First-principles data

The (010) facet of ordered In0.2Ga0.6Al0.2As [Imm2] (d_slab = 8.1 Å) was studied in HSEsol, where its conduction band minimum below the vacuum level equals 3.9 eV.

Within PW91, the (110) facet of ordered Cd0.5Zn0.5Te [I-42d] (d_slab = 11.1 Å) (remark: doubtful: it includes the strain energy of another functional's geometry) is found to have a surface energy γ of 0.2 J/m².

Within PBE, the (100) facet of ordered Si0.5Ge0.5O2 [P-421m] (d_slab = 4.4 Å) is found to have an avg. NN distance rNN of 1.681 Å, a slab thickness d between the centres of the outermost atoms of 3.815 Å and a minimum nearest-neighbour distance of 1.632 Å.

Na2SO4 (V) was studied in PBE, where its a equals 5.934 Å, its lattice constant b equals 9.957 Å, its c equals 12.46 Å, its volumetric mass density equals 2.562 g/cc, its avg. NN distance rNN equals 1.745 Å and its average distance from S to its 4 nearest neighbors equals 1.496 Å. When Na2SO4 (Fddd) is measured, a = 5.86 Å (oF56, on the paper's own axes) and the density is 2.664 g/cm³ (thenardite).

Within PBE, the (100) surface of NbNi3 [Pmmn] (6.4 Å film) is found to have a mean density of states in a window of roughly ±0.2 eV centred on EF of 0.523 states/eV per atom.

A substitutional aluminum impurity at the zinc site in B2 LaZn (1/16 substitution) was studied in PBE, where its a equals 3.765 Å, its average distance from the dopant site to its 8 nearest neighbors equals 3.269 Å and its relative change in mean atomic volume equals 0.164 %.

BaPb3 [Pm-3m] was studied in PBE+D3(BJ), where its mean density of states in a window of roughly ±0.4 eV centred on EF equals 0.430 states/eV per atom.

NaMgF3 [Cmcm] was studied in PBEsol, where its average volume per atom equals 11 Å³ per atom. In the lab, NaMgF3 (Pnma) shows a volume of 11.25 Å³/atom (250 K, diffraction).

Within rev-vdW-DF2, a two-dimensional crystal of P-AuBr (1L) (remark: doubtful) is found to have a hole effective mass mh* harmonically averaged over directions of 0.529 m₀.

Within r2SCAN+D3(BJ), I substituting for Br (site 1 of 2) in Li2BrCl [Imma] (1 in 8) is found to have a calculated widest band gap in the vicinity of the Fermi level of 5.514 eV and a calculated occupied-unoccupied gap of 5.514 eV.

A two-dimensional crystal of ordered InTe0.5Se0.25S0.25 [Pm] (number of layers: 2) was studied in vdW-DF (remark: doubtful), where its ionisation energy equals 4.9 eV.

Within vdW-DF2, the (101) facet of Cs2SnBr2I4 [I4/mmm] (d_slab = 13.6 Å) is found to have an ionisation energy of 5.6 eV.

Within GLLB-SC, ordered Mg0.5Cd0.5S0.5Se0.5 [P3m1] is found to have a calculated band gap Eg of 3.1 eV.

A sheet of CrPI [R3m] (2 layers) was studied in rev-vdW-DF2, where its net magnetic moment μ equals 0.7 μB/atom.

Al2NP [R3m] was studied in LDA, where its Voigt–Reuss–Hill shear modulus equals 50.27 GPa, its isotropic Young's modulus in the Voigt–Reuss–Hill (VRH) scheme equals 132.0 GPa, its elastic constant C11 equals 177.2 GPa, its elastic constant C12 equals 82.74 GPa and its elastic constant C13 equals 67.96 GPa.

Within PBE, the (0001) surface of Mn3Ir [P63/mmc] (6.1 Å film) (remark: doubtful) is found to have an avg. NN distance rNN of 2.425 Å, a slab thickness d between the centres of the outermost atoms of 3.966 Å and a minimum nearest-neighbour distance of 2.392 Å.